According to r²SCAN+rVV10, Zr2SnSe6 [C2/m] has an average nearest-neighbor distance at the 6-coordinate Zr site of 2.701 angstrom.
According to HSE06, NiB4 [R-3m] has a mean atomic volume of 7 Å³ per atom.
At the PBEsol level, TiVCr2N4 [Pmm2] (P = 4.5 GPa) (remark: doubtful) shows a n at 589 nm of 2.624 and a n at 193 nm of 2.252.
At the r²SCAN level, Nb3Mn5Co3Zn [P3m1] (remark: doubtful) shows a theoretical band gap of 0.0 eV.
At the WC level, ordered GaP0.2As0.8 [Imm2] (+3% biaxial (001) strain at constant perpendicular cell length) shows a theoretical smallest valence-to-conduction band gap at the same k-point of 0.171 eV. As measured, unstrained GaP0.2As0.8 (alloy, F-43m) has a band gap of 1.65 eV (300 K, direct, electroreflectance).
At the RPA@r²SCAN level, monoclinic PdSe2 shows a formation energy of -0.3 eV atom⁻¹.
At the revTPSS level, Hf4C2AsS [P-6m2] shows a density of states N(E) averaged over approximately E_F ± 0.2 eV of 0.319 states/eV per atom.
According to r²SCAN+rVV10, NiTe2 [P6_3/mmc] has a density of states N(E) averaged over approximately E_F ± 0.2 eV of 0.528 states/eV per atom and a ΔE relative to R-3m of 76.70 meV/atom.
At the SevenNet-l3i5+D3(BJ) (machine-learned potential) level, CO2 [Pa-3] (P = 4 GPa) (remark: without LO-TO splitting) shows a highest-frequency Γ mode without LO–TO splitting of 2274 cm-1. Measurements on CO2 (alpha-CO2 (cubic), Pa-3) find a highest zone-centre phonon of 2344 cm⁻¹ (film, 65 K, infrared transmission spectroscopy).
At the PBEsol level, Mn2Co4SiGe [P4/mmm] (under biaxial strain of -1% in the (001) plane) shows a mean atomic volume of 11 Å³ per atom.
At the PET-MAD-S 1.6 (machine-learned potential) level, Zr2Au4Ag3 [C2/m] shows a mean atomic volume of 18 Å³ per atom.
According to PBEsol, Cr2GaC MAX phase [P63/mmc] (-3% biaxial strain in the (0001) plane) has a reflectance at 589 nm of 45.44 %, a n at 589 nm of 4.276, an imaginary refractive index (589 nm) of 1.874, a n at 193 nm of 1.725 and an imaginary refractive index (193 nm) of 3.403.